Simulation summary

Compound  Symmetry  System  expt.  Functional  Remark  Result
Zn$_{3}$Cu$_{2}$Ni  P4/mmm, no. 123  -  -  optB88-vdW  -  calculated bandgap energy 0.00 eV
AlBN$_{2}$  P3m1, no. 156  at a pressure of 2 GPa  -  PET-OMat-S+D3(BJ) (machine-learned potential)  -  volume per atom 8.1 A^3/atom
Mo2RhNi  Pmmm  -  -  PET-OMat-S (machine-learned potential)  -  volume per atom 14.0 A^3/atom
BiSr$_{2}$SbO$_{6}$  R$\bar{3}$, no. 148  -  -  r2SCAN+D4  -  ΔH$_{f}$ -2.27 eV/atom
Zn$_{2}$MgSrF$_{8}$  Cmmm, no. 65  +2.4% biaxial strain in (001), no Poisson relaxation  -  HSE06  -  calculated bandgap energy 7.11 eV
Cu$_{4}$PdTa  F$\bar{4}$3m, no. 216  -  -  EAM (force field)  -  longitudinal sound velocity v$_{l}$ (polycrystalline) 4.416 km/s; transverse wave speed c$_{T}$ in a polycrystalline solid 2.261 km/s; Debye temperature from elastic constants 319.5 K
SnCdMgS$_{3}$  P3m1, no. 156  -  -  PBEsol  -  m$_{e}$* 0.27 m0
GaGeTe  C2/m  +2.25% uniaxial strain along [100], other dimensions held  unstrained GaGeTe (alpha, trigonal layered, R-3m): highest zone-centre phonon 296 cm⁻¹ (300 K, Raman scattering)  r2SCAN+rVV10  without LO-TO splitting  highest phonon wavenumber at q = 0 (without LO–TO splitting) 293 cm-1